Calculated properties

HSE06@PBE run on Al2GeSiO7 (Cm) finished: theoretical band gap Eg = 5.32 eV
DFT (PBE) run on ScTaH2 (Pmmm), Bi-on-Sc substitution (Bi_Sc), biaxial ε∥ = -0.75% on (001) ≡ {001}_tet, 25% Bi finished: density of states N(E) averaged over approximately EF ± 0.4 eV = 0.458 states/eV per atom
WC run on In5GaAs3P3 (Pm) (remark: doubtful: it includes the strain energy of another functional's geometry) finished: formation enthalpy = -0.21 eV atom⁻¹
SCAN run on L12 Cu3Au (Pm-3m), neutral H in an interstitial position (H_i), supercell size: 32 atoms, chemical potential limit: Cu-rich (remark: doubtful: it includes the strain energy of another functional's geometry) finished: energy of formation = 0.33 eV
DFT (PBEsol) run on CdHgSSe (R3m), (11-20) surface, 8.5 Å film finished: valence band maximum below the vacuum level = 5.63 eV
DFT-LDA run on Cd5ZnSSe5 (P3m1), neutral Zn-on-Se antisite (Zn_Se) (site 2 of 5), 36-atom simulation cell (remark: doubtful: the moment doesn't fit the electron count, so bands are partly filled on this k-mesh) finished: total spin magnetic moment of the cell = 1.001 μB, highest spin moment of any atom = 0.128 μB
DFT (PBE) run on LaBi3, (111) film, about 9 Å thick, with In for the outermost Bi finished: average distance from each atom to its closest neighbor = 3.309 angstrom, thickness between the outermost atoms = 5.735 angstrom, first-neighbor distance from a substitutional site to the film's host atoms = 3.485 angstrom
revTPSS run on zirconium titanate (P21) (remark: doubtful: it includes the strain energy of another functional's geometry) finished: formation enthalpy = -3.20 eV atom⁻¹; vs observed: ZrTiO4 (alloy, Pbcn): formation enthalpy -2024 kJ/mol, or -3.496 eV/atom (298.15 K, oxide-melt solution calorimetry)
DFT (PBE) run on TiMoAl6 (C2/m) (remark: without LO-TO splitting) finished: top zone-centre optical mode = 361 cm^-1
DFT (PBEsol) run on Ge2Sn (P-3m1), (11-20) surface plane, 4.2-Å-thick slab passivated with hydrogen finished: valence band maximum below the vacuum level = 4.91 eV
DFT (PBE) run on sodium lanthanum sulfide (I41/amd), (110) surface plane, 8.1 Å slab finished: CBM depth below vacuum = 2.10 eV
BLYP run on K2PtCl4 (P4/mmm), neutral Cl vacancy, 28-atom cell, from the pure elements finished: energy of formation = 2.76 eV
DFT (PBEsol) run on Mn2CuSn (Ama2) finished: density of states N(E) averaged over approximately EF ± 0.2 eV = 0.768 states/eV per atom, spin polarisation in the vicinity of the Fermi level = -1.86 %, highest spin moment of any atom = 2.503 μB
DFT (PBE) run on BaSrZrMnO6 (Pmmm) (remark: not the ground state) finished: formation enthalpy = -2.73 eV atom⁻¹
HSE06 hybrid DFT run on 2H-MoS2 (P63/mmc), Bi substituting for S, under +3.6% of biaxial strain in the (0001) plane, 1 in 16 (remark: doubtful) finished: total spin magnetic moment of the cell = 0.500 μB, highest spin moment of any atom = 0.107 μB
PET-MAD-S 1.6 (machine-learned potential) run on cesium hexafluorogermanate (Fm-3m), (110) surface plane, 9.7 Å slab finished: specific surface energy = 0.19 J/m²